{"compound": "LuCo3B2", "space_group": "P6/mmm", "method": "revPBE+D3", "net spin moment [Bohr magnetons per atom]": 0.00}
{"compound": "KOs2O6", "space_group": "Fd-3m", "method": "optB88-vdW", "net spin moment [Bohr magnetons per atom]": 0.00}
{"compound": "cubic Laves phase SmRh2", "method": "r²SCANh", "remark": "4f moments left out", "net spin moment [Bohr magnetons per atom]": 0.00, "experiment": "saturation moment per atom 0.11 μB (polycrystal, 2 K, vibrating sample magnetometry at 5 T)"}
{"compound": "NbMn2", "space_group": "P63/mmc", "method": "vdW-DF-cx", "remark": "in its own antiferromagnetic order", "net spin moment [Bohr magnetons per atom]": 0.00}
{"compound": "BaFe12O19", "space_group": "P63/mmc", "method": "r²SCAN+U", "net spin moment [Bohr magnetons per atom]": 0.62, "experiment": "saturation moment per atom 0.625 μB (M-type hexagonal ferrite (magnetoplumbite), 0 K)"}
{"compound": "manganocolumbite (MnNb2O6)", "method": "PBE", "remark": "in its own antiferromagnetic order", "net spin moment [Bohr magnetons per atom]": 0.00}
{"compound": "C15 LaRh2", "method": "BLYP", "net spin moment [Bohr magnetons per atom]": 0.00}
{"compound": "CoP", "space_group": "Pnma", "method": "OFR2", "net spin moment [Bohr magnetons per atom]": 0.00}
{"compound": "tetragonal GdC2", "method": "revPBE+D3", "remark": "in its own antiferromagnetic order", "net spin moment [Bohr magnetons per atom]": 0.00}
{"compound": "zircon-type YCrO4", "method": "r²SCANh", "remark": "in its own antiferromagnetic order", "net spin moment [Bohr magnetons per atom]": 0.00}
{"compound": "GdRh2Si2", "space_group": "I4/mmm", "method": "BLYP", "remark": "in its own antiferromagnetic order", "net spin moment [Bohr magnetons per atom]": 0.00}
{"compound": "orthorhombic GdMnO3", "method": "revPBE+D3", "net spin moment [Bohr magnetons per atom]": 0.60}
{"compound": "orthopyroxene-type MnGeO3", "method": "r²SCAN+D3", "remark": "D3 may have made this false; in its own antiferromagnetic order", "net spin moment [Bohr magnetons per atom]": 0.00}
{"compound": "ZrIr", "space_group": "Pm-3m", "method": "B3LYP", "net spin moment [Bohr magnetons per atom]": 0.10}
{"compound": "GdPd3", "space_group": "Pm-3m", "method": "vdW-DF2", "net spin moment [Bohr magnetons per atom]": 1.77, "experiment": "saturation moment per atom 1.75 μB (cubic AuCu3 type, 1.8 K, isothermal magnetisation)"}
{"compound": "perovskite RbMnF3", "method": "PBE", "remark": "in its own antiferromagnetic order", "net spin moment [Bohr magnetons per atom]": 0.00}